Formula & Symmetry & Case & Functional & Remark & Result & experiment \\
\hline
tetragonal CoRuV₄ & P4/mmm, #123 & - & DFT (PBEsol) & - & DOS at EF 1.569 states/eV per atom & - \\
tetragonal KLaO₄Ru & I4mm, #107 & ε_biax = +4.5% in the (001) plane & DFT (PBE) & - & DOS at EF 1.207 states/eV per atom; mean in-plane stress σ∥ (positive = tensile) 8.263 GPa & - \\
tetragonal CrMoO₆Sr₂ & P4/mmm, #123 & ε_biax = +1% in the (001) plane & PET-OMat-S (machine-learned potential) & not the ground state & average volume per atom 12.9 A^3/atom & - \\
ZnHgTe2 & P-4m2 & - & DFT (PBE) & doubtful: the gap is so narrow that the bands may be crossed or inverted & computed energy band gap 0.13 eV & - \\
monoclinic AlBa₂F₉Ni & P2₁, #4 & - & r2SCAN meta-GGA & - & largest local spin magnetic moment μ_spin 1.750 μB & - \\
rutile tin dioxide & - & - & DFT-LDA & - & energy per atom referenced to the C2/c structure -345.7 meV atom⁻¹ & - \\
monoclinic AgAuNi₂ & C2/m, #12 & spin polarisation off & DFT (PBE) & - & DOS within ~0.4 eV of EF 1.173 states/eV per atom; relative energy E_rel (FM-initialized state taken as zero) 7.49 meV per Ni atom & - \\
CdI2-type magnesium iodide & - & +1.6% biaxial strain in (0001), no Poisson relaxation & optB88-vdW & - & energy relative to the unstrained structure 3.471 meV atom⁻¹; mean in-plane stress σ∥ (positive = tensile) 0.932 GPa & - \\
Li2AgSb & Cmcm & - & HSE06@PBE & - & computed energy band gap 0.58 eV & - \\
rhombohedral C₅Nb₂Ta₃ & R3̄m, #166 & - & PET-OMat-S (machine-learned potential) & without LO-TO splitting & highest optical phonon frequency at Γ 637 cm-1 & - \\
tetragonal RuTi & P4/nmm, #129 & - & DFT (PBEsol) & - & lowest ω_opt(Γ) (< 0 if imaginary) 95.46 cm-1 & - \\
tetragonal Ba₄O₁₂SbScTa₂ & P4/mmm, #123 & under uniaxial strain of +1% in the [110] direction & DFT (PBEsol) & - & computed energy band gap 0.00 eV & - \\
hexagonal CeGa₂ & P6/mmm, #191 & - & PET-OMat-S (machine-learned potential) & - & formation energy per atom -0.58 eV atom⁻¹ & formation enthalpy -213.3 kJ/mol (high-temperature direct synthesis calorimetry) \\
rhombohedral B₇N₄P₃ & R3m, #160 & +1.5% biaxial strain in (0001), no Poisson relaxation & r2SCAN meta-GGA & - & DOS within ~0.4 eV of EF 0.026 states/eV per atom & - \\
orthorhombic CN₂Nb₂Ta & Immm, #71 & +3% biaxial strain in (001), no Poisson relaxation & DFT (PBEsol) & - & mean nearest-neighbour (NN) spacing 2.204 Å; shortest Ta–X distance (X in the first shell) 2.217 Å; distance from Ta to its farthest first-shell neighbor 2.265 Å & - \\
NiAs-type aluminum phosphide & - & - & DFT (PBE) & - & DOS within ~0.2 eV of EF 0.164 states/eV per atom; mean magnitude of the group velocity on the Fermi surface 5.850 10⁵ m/s; ΔE relative to the WZ phase 242.1 meV atom⁻¹ & - \\
Na2Hf3Cl8 & R3m & on the lattice of Na2Ti3Cl8 & r2SCAN meta-GGA & - & computed smallest valence-to-conduction band gap at the same k-point 0.571 eV & - \\
rock salt cesium chloride & Fm3̄m, #225 & under uniaxial strain of +2% in the [110] direction & DFT (PBEsol) & - & energy relative to the unstrained structure 0.620 meV atom⁻¹; stress along the uniaxial loading direction (positive for tension) 0.251 GPa & - \\
rhombohedral GeSi₂Sn & R3m, #160 & - & CHGNet 0.3.0 (machine-learned potential) & doubtful: it relaxed to a cell whose proportions differ from the given one's by over 8% & average volume per atom 24.5 A^3/atom & - \\
monoclinic Ag₃KSe₂ & C2/m, #12 & ε_biax = +2.4% in the (010) plane & DFT (PBE) & doubtful & DOS within ~0.4 eV of EF 0.054 states/eV per atom & - \\
2H-gallium arsenide & - & - & PBEsol+D3(BJ) & - & electron effective mass m* 0.04 mₑ & GaAs (phase not stated): electron mass 0.067 m_e (zone centre) \\
MoSeTe & P-6m2 & -0.75% biaxial strain in the (0001) plane & HSE06@PBE & - & computed energy band gap 1.00 eV & - \\
cubic CdNi₂O₄ & Fd3̄m, #227 & ε_biax = -0.75% in the (110) plane & DFT (PBEsol) & - & D_calc 6.511 g/cm^3; mean nearest-neighbour (NN) spacing 1.967 Å; shortest O–X distance (X in the first shell) 1.937 Å; distance from O to its farthest first-shell neighbor 2.134 Å; perpendicular strain ε⊥ along the (110) normal 0.977 % & - \\
orthorhombic AlB₂Sb₃ & C222₁, #20 & - & r2SCAN meta-GGA & - & G_Hill 58.70 GPa; Young's modulus E in the Hill approximation 141.8 GPa; Poisson's ratio (Voigt–Reuss–Hill average) 0.208; HV (empirical estimate) 8.864 GPa; speed of sound (longitudinal, polycrystalline) 5.480 km s⁻¹ & - \\
cubic Co₇Ru & Im3̄m, #229 & - & DFT (PBEsol) & - & D_calc 9.519 g/cm^3; mean nearest-neighbour (NN) spacing 2.441 Å; lattice parameter a 5.638 Å; avg. NN distance at the Co site (8 neighbors) 2.441 Å & - \\
gallium antimonide (GaSb) & - & - & DFT (PBE) & without LO-TO splitting & highest optical phonon frequency at Γ 217 cm-1 & highest zone-centre phonon 225.6 cm⁻¹ (zinc blende, Raman scattering) \\
hexagonal C₂PrRu₃ & P6/mmm, #191 & - & LAK & - & spin polarization ratio near the Fermi energy 77.19 %; largest local spin magnetic moment μ_spin 1.991 μB & - \\
Ti3Ir3GeSi2 & P-6 & - & MACE-MPA-0 (machine-learned potential) & - & average volume per atom 14.8 A^3/atom & - \\
trigonal BeSeTeZn & P3m1, #156 & ε_biax = -0.75% in the (0001) plane & PBE+D3(BJ) & - & energy relative to the unstrained structure 1.318 meV atom⁻¹; mean in-plane stress σ∥ (positive = tensile) -1.085 GPa & - \\
arsenic telluride (As₂Te₃) & - & sheet, -0.75% uniaxial strain along the shortest lattice vector & PET-MAD-S 1.6+D3(BJ) (machine-learned potential) & without LO-TO splitting & highest optical phonon frequency at Γ 212 cm-1 & - \\
tetragonal titanium aluminide (TiAl) & P4/nmm, #129 & -1.5% strain along [100], no Poisson relaxation & vdW-DF-cx & doubtful & mean magnitude of the group velocity on the Fermi surface 2.719 10⁵ m/s & - \\
GeSb2Se4 & R-3m & +1.12% shear strain between [11-20] and [0001] & DFT (PBEsol) & doubtful & DOS within ~0.2 eV of EF 0.342 states/eV per atom & - \\